At the HSEsol level, chalcopyrite AgAlS2 (I-42d) shows a calculated bandgap energy of 3.08 eV. In experiments on it, the band gap is 3.13 eV (single crystal, room-temperature gap).
According to HSEsol, hcp chromium(I) hydride has a local spin moment on Cr of 3.00 μB.
According to B3LYP, SrCu₂O₂ (I4₁/amd) (on the r2SCAN structure) has a calculated E_g (direct) of 3.69 eV. In the lab, SrCu2O2 (I41/amd) shows a band gap of 3.2 eV (p-type).
At the optB88-vdW level, zinc-blende CdS (F-43m) shows a G_iso of 15.8 GPa, an isotropic modulus of elasticity E of 43.2 GPa, a polycrystalline Poisson's ratio ν of 0.372, an elastic stiffness constant C11 of 67.8 GPa, an elastic stiffness constant C12 of 50.8 GPa and an elastic stiffness constant C13 of 50.8 GPa. As measured, CdS (P63mc) has a shear modulus of 15 GPa and a Young's modulus of 42 GPa. As measured, CdS (hexagonal, P63mc) has a Poisson's ratio of 0.38 (293 K, polycrystal average from single-crystal data).